Simulation summary

* MgCdHg2Te4 (space group No. 121), Zn on the Hg site, site fraction 1/8: B1WC calculated widest gap near the Fermi level 1.135 eV, calculated gap between filled and empty levels 1.135 eV
* MgCoO3 (space group No. 148): r²SCAN calculated widest gap near the Fermi level 1.077 eV, calculated gap between filled and empty levels 0.000 eV
* B1 ZnO, vanadium on the Zn site, 12.5% V doping: mBJ calculated widest gap near the Fermi level 2.449 eV, calculated gap between filled and empty levels 0.431 eV; vs measured: undoped ZnO (phase not stated): band gap 3.4 eV (bulk, experimental value)
* Ba3Sn2O7 (space group I4/mmm), Nb substituting for Sn, 1 in 4: DD-r2SCANH calculated widest gap near the Fermi level 3.120 eV, calculated gap between filled and empty levels 1.329 eV, net spin moment of the cell 1 μB, largest spin moment on one atom 0.545 μB
* In4Ga3BP8 (space group No. 3): HSE06 calculated widest gap near the Fermi level 1.582 eV, calculated gap between filled and empty levels 1.582 eV
* GaI2 (space group No. 8): HSE06 calculated widest gap near the Fermi level 3.079 eV, calculated gap between filled and empty levels 3.079 eV
* Tl2PdBr4 (space group No. 123): rSCAN calculated widest gap near the Fermi level 0.988 eV, calculated gap between filled and empty levels 0.862 eV
* GaAl2P2As (space group No. 8): PBEsol+D3 calculated widest gap near the Fermi level 1.384 eV, calculated gap between filled and empty levels 1.384 eV
* α-cristobalite GeO2 (space group P41212), Se substituting for O, 1 in 16: HSE06 calculated widest gap near the Fermi level 3.637 eV, calculated gap between filled and empty levels 3.637 eV; vs measured: undoped GeO2 (rutile, P42/mnm): band gap 4.68 eV
* wurtzite CdTe (space group P63mc): PBEsol calculated widest gap near the Fermi level 0.677 eV, calculated gap between filled and empty levels 0.677 eV; vs measured: CdTe (wurtzite, P63mc): band gap 1.53 eV (nanostructure, micro-photoluminescence)
* MgAu2O4 (space group C2/c): r²SCAN calculated widest gap near the Fermi level 1.862 eV, calculated gap between filled and empty levels 1.862 eV
* Hf4ZrSSe9 (space group No. 156), neutral antisite Zr on the Hf sublattice (site 3 of 4), cell size N_atoms = 45: LDA calculated widest gap near the Fermi level 0.370 eV, calculated gap between filled and empty levels 0.370 eV
* KH4MnO2Cl3 (space group No. 2), N on the O site (site 2 of 2), site fraction 1/8: r2SCAN50 calculated widest gap near the Fermi level 5.812 eV, calculated gap between filled and empty levels 5.812 eV, net spin moment of the cell 19 μB, largest spin moment on one atom 4.516 μB
* ZrPbO4 (space group No. 15): HSE06 calculated widest gap near the Fermi level 2.993 eV, calculated gap between filled and empty levels 2.993 eV
* Sn2PtS6, neutral antisite Sn on the S sublattice (next to 3 Sn) in a sheet, cell size N_atoms = 27: HSE06 calculated widest gap near the Fermi level 0.843 eV, calculated gap between filled and empty levels 0.843 eV
* Rb2TlInI4 (space group P2/m), Te substituting for I (next to 2 In, 3 Rb and 1 Tl), 1 in 16: HSE06 calculated widest gap near the Fermi level 2.043 eV, calculated gap between filled and empty levels 0.569 eV, net spin moment of the cell 1 μB, largest spin moment on one atom 0.292 μB
* Zn3Mo2O9 (space group No. 11), Be on the Zn site (site 3 of 3), site fraction 1/6: HSE06 calculated widest gap near the Fermi level 4.898 eV, calculated gap between filled and empty levels 4.898 eV
* Ga2S2Te (space group No. 109): vdW-DF2 calculated widest gap near the Fermi level 2.075 eV, calculated gap between filled and empty levels 2.075 eV
* Cd3Zn3S2Se4 (space group No. 8): HISS calculated widest gap near the Fermi level 2.486 eV, calculated gap between filled and empty levels 2.486 eV
* ZnGaAlS4 (space group No. 82): r²SCAN calculated widest gap near the Fermi level 3.516 eV, calculated gap between filled and empty levels 3.516 eV
* MgCdSeTe (space group No. 9), neutral vacant Se site, cell size N_atoms = 32: r²SCAN calculated widest gap near the Fermi level 2.028 eV, calculated gap between filled and empty levels 2.028 eV
* K4Zr5O12 (space group No. 164), Ba on the K site (site 2 of 2), site fraction 1/8: WC calculated widest gap near the Fermi level 2.784 eV, calculated gap between filled and empty levels 0.000 eV
* InAlPSb (space group No. 17), As on the Sb site, 25% As doping: LC-ωPBE (remark: doubtful: differences from other cells or methods may come from unequal k-meshes, smearings or other settings) calculated widest gap near the Fermi level 5.303 eV, calculated gap between filled and empty levels 5.303 eV
* KAuCl2 (space group No. 194), Te on the Cl site, site fraction 1/16: HSE06 calculated widest gap near the Fermi level 2.318 eV, calculated gap between filled and empty levels 1.222 eV, net spin moment of the cell 1 μB, largest spin moment on one atom 0.555 μB